Computed values

According to PET-MAD-S 1.6+D3(BJ) (machine-learned potential), Ca3MgPNI2 (Pm) has an average volume per atom of 24.4 Å^3/atom.
According to HSE06, orthorhombic AgHf (Pmma) has a formation energy per atom of 0.16 eV atom⁻¹.
At the HSE06 level, NaSrInF6 (P312) (on the lattice of NaSrGaF6) (remark: doubtful: two programs disagree under PBEsol) shows a calculated minimum vertical band gap of 8.117 eV.
At the PBEsol level, cubic ReV (Pm-3m) shows an average volume per atom of 13.6 Å^3/atom.
In the lab, Cu3N (cubic anti-ReO3, Pm-3m) shows a highest zone-centre phonon of 629.1 cm⁻¹ (film, FTIR reflectivity and transmissivity). At the HSE06 level, anti-ReO3 Cu3N (remark: without LO-TO splitting) shows a highest Γ-point phonon frequency of 661 cm⁻¹.
At the optB88-vdW level, Ruddlesden-Popper Ba2O4Sn shows a calculated band gap of 2.61 eV.
According to r2SCAN+D3(BJ), TiBrCl2 (P1) has a volumetric mass density of 3.306 g/cm³, an average nearest-neighbor distance ⟨dNN⟩ of 2.429 Å, a cell length a of 6.140 Å, a lattice parameter b of 6.146 Å, a lattice parameter c of 6.412 Å and a mean nearest-neighbour (NN) distance of titanium for a coordination number of 6 of 2.472 Å.
According to HISS, hcp Al (uniaxial [0001] strain of -0.8%) has an average electron speed at the Fermi level of 17.03 10⁵ m/s, a strain energy Es of 0.404 meV per atom and a uniaxial tensile stress (negative in compression) of -1.011 GPa.
At the HSE06+D3(BJ) level, monoclinic Pt3S2Se3Te (Cm) (-3% [010] uniaxial strain, lateral dimensions fixed) shows a calculated band gap of 0.00 eV.
According to r²SCAN, Mo2S3Se (Pm) (remark: doubtful: it includes the strain energy of another functional's geometry) has a formation energy per atom of -0.77 eV atom⁻¹.
In the lab, TaNO (P21/c) shows a band gap of 2.5 eV. According to r2SCAN+rVV10, TaNO (I41md) has a calculated band gap of 1.92 eV.
According to B1WC, tetragonal BiMgRb (P4/nmm) (-2.25% (110) biaxial strain) has a calculated band gap of 1.21 eV.
According to PET-MAD-S 1.6 (machine-learned potential), MgZnS2 (Pmc21) has a total energy with respect to the R3m structure of -7.23 meV per atom.
At the PBEsol level, trigonal AgAu2BaZn2 (P-3m1) shows a bulk modulus of 70 GPa.
According to MACE-MPA-0 (machine-learned potential), monoclinic Br2HgO2SnSr (Cm) has an average volume per atom of 23.9 Å^3/atom.
At the PET-OMAD-S+D3(BJ) (machine-learned potential) level, rock-salt NaBr (Fm-3m) (-2% uniaxial strain along [110]) shows a strain energy Es of 0.951 meV per atom and a uniaxial tensile stress (negative in compression) of -0.622 GPa.